{"compound": "Al2Ga2Te5Se", "space_group": "Cm, No. 8", "method": "B3PW91", "calculated minimum direct energy gap [eV]": 1.847}
{"compound": "PtS2", "space_group": "P63mc, No. 186", "method": "HSE06+D3(BJ)", "calculated minimum direct energy gap [eV]": 1.903}
{"compound": "BeLiAs", "space_group": "P4/nmm, No. 129", "system": "-3% (100) biaxial strain", "method": "DFT (LDA)", "calculated minimum direct energy gap [eV]": 0.993}
{"compound": "AuY2LiO2Te2", "space_group": "P-4m2, No. 115", "method": "revTPSS", "calculated minimum direct energy gap [eV]": 1.364}
{"compound": "Cd4HgS2Te3", "space_group": "R3m, No. 160", "method": "HISS", "calculated minimum direct energy gap [eV]": 0.743}
{"compound": "Ga5ScN6", "space_group": "P-4m2, No. 115", "system": "in the ScAl5N6 lattice", "method": "r2SCAN50", "calculated minimum direct energy gap [eV]": 6.545}
{"compound": "AlPSe4", "space_group": "I-4, No. 82", "system": "in the AlPS4 lattice", "method": "MN12-SX", "calculated minimum direct energy gap [eV]": 2.539}
{"compound": "wurtsalt ZrZnN2", "space_group": "P3m1, No. 156", "method": "hybrid DFT (HSE06)", "calculated minimum direct energy gap [eV]": 3.957}
{"compound": "AuAg2RbS2", "space_group": "C2/m, No. 12", "system": "+1.6% (010) biaxial strain", "method": "optB88-vdW", "remark": "doubtful: it relaxed to a cell whose proportions differ from the given one's by over 8%", "calculated minimum direct energy gap [eV]": 2.128}
{"compound": "Zn2STe", "space_group": "P-4m2, No. 115", "method": "DD-PBE0", "calculated minimum direct energy gap [eV]": 1.784}
{"compound": "Sc2S3", "space_group": "C2/m", "system": "-2.25% uniaxial strain along [010], other dimensions held", "method": "DFT (PBEsol)", "calculated minimum direct energy gap [eV]": 1.111, "experiment": "unstrained Sc2S3 (Fddd): band gap 2.8 eV"}
{"compound": "TiSn2O6", "space_group": "P-31m", "method": "WC", "calculated minimum direct energy gap [eV]": 2.199}
{"compound": "GeSi7", "space_group": "P3m1", "system": "on the lattice of SnSi7", "method": "hybrid DFT (HSE06)", "calculated minimum direct energy gap [eV]": 1.358}
{"compound": "LiInTe2", "space_group": "P-3m1", "method": "MGGAC", "calculated minimum direct energy gap [eV]": 1.685, "experiment": "LiInTe2 (chalcopyrite, I-42d): band gap 1.46 eV"}
{"compound": "AgHS", "space_group": "Aem2, No. 39", "method": "LC-ωPBE", "calculated minimum direct energy gap [eV]": 8.619}
{"compound": "LuSH", "space_group": "P-6m2, No. 187", "method": "hybrid DFT (HSE06)", "calculated minimum direct energy gap [eV]": 3.005}
{"compound": "In2La2O2Se3S", "space_group": "Pmc21, No. 26", "method": "hybrid DFT (HSE06)", "calculated minimum direct energy gap [eV]": 2.006}
{"compound": "wurtzite BeSe", "space_group": "P63mc, No. 186", "method": "HLE16", "calculated minimum direct energy gap [eV]": 4.713, "experiment": "BeSe (zincblende, F-43m): smallest direct gap 5.5 eV (direct gap at zone centre)"}
{"compound": "Sr3CaBr8", "space_group": "I4/mmm", "method": "WC", "calculated minimum direct energy gap [eV]": 4.376}
{"compound": "ZnSrOTe", "space_group": "P63mc, No. 186", "method": "hybrid DFT (HSE06)", "calculated minimum direct energy gap [eV]": 2.905}
{"compound": "Ba4Se3Te", "space_group": "I4/mmm, No. 139", "system": "[110] axis strained uniaxially by +1%", "method": "PBE0", "calculated minimum direct energy gap [eV]": 3.302}
{"compound": "AlSc3N4", "space_group": "C2/m, No. 12", "system": "+1.5% (001) biaxial strain", "method": "B3LYP", "calculated minimum direct energy gap [eV]": 2.772}
{"compound": "RhNa2O2F", "space_group": "P-3m1, No. 164", "method": "hybrid DFT (HSE06)", "calculated minimum direct energy gap [eV]": 3.628, "harmonic mean of the directional hole effective masses [m_0]": 6.059}
{"compound": "Pt3HfS8", "space_group": "P-3m1, No. 164", "system": "+1.5% (0001) biaxial strain", "method": "HISS+SOC", "calculated minimum direct energy gap [eV]": 2.106}
{"compound": "Tl2MgBaCl6", "space_group": "R-3, No. 148", "method": "DFT (PBEsol)", "calculated minimum direct energy gap [eV]": 4.043}
{"compound": "ZnPbCdMgSe4", "space_group": "I-4, No. 82", "system": "[110] axis strained uniaxially by -1%", "method": "DFT (PBEsol)", "calculated minimum direct energy gap [eV]": 2.050}
{"compound": "alpha-SnS", "space_group": "Pnma", "system": "-2% biaxial strain in the (100) plane", "method": "DFT (r2SCAN)", "calculated minimum direct energy gap [eV]": 1.343, "experiment": "unstrained SnS (orthorhombic layered Pmcn, Pnma): smallest direct gap 1.29 eV (300 K, polarised photoluminescence)"}
{"compound": "Zn5CdS4Se2", "space_group": "P3m1, No. 156", "system": "[11-20]–[1-100] shear strain: +3.38%", "method": "DD-RSH-CAM+SOC", "calculated minimum direct energy gap [eV]": 2.137}
{"compound": "OsNbP", "space_group": "F-43m, No. 216", "method": "hybrid DFT (HSE06)", "calculated minimum direct energy gap [eV]": 2.274, "harmonic mean of the directional hole effective masses [m_0]": 0.466}
{"compound": "GaCdSbS", "space_group": "R3m, No. 160", "system": "-0.8% (11-20) biaxial strain", "method": "MS-PBEl", "calculated minimum direct energy gap [eV]": 0.346}
{"compound": "VRb2CsO4", "space_group": "I-42m, No. 121", "system": "under 2.5 GPa pressure", "method": "MGGAC", "calculated minimum direct energy gap [eV]": 4.669}
{"compound": "Zn3Pb2S2Se3", "space_group": "R3m, No. 160", "method": "PBE0", "calculated minimum direct energy gap [eV]": 2.123}